Simulation summary

crystal	symmetry	functional	result	experimental value
wurtzite ZnS	P63mc	vdW-DF2	volume 21.7 Å³/atom	volume 19.81 Å³/atom (diffraction)
GdAs	Fm-3m	RPBE	volume 26.4 Å³/atom	volume 25.08 Å³/atom (diffraction)
spinel-type K2Zn(CN)4	-	rVV10	volume 21.9 Å³/atom	volume 22.41 Å³/atom (diffraction)
rock-salt LaP	Fm-3m	r2SCANh	calculated least direct gap 0.71 eV	-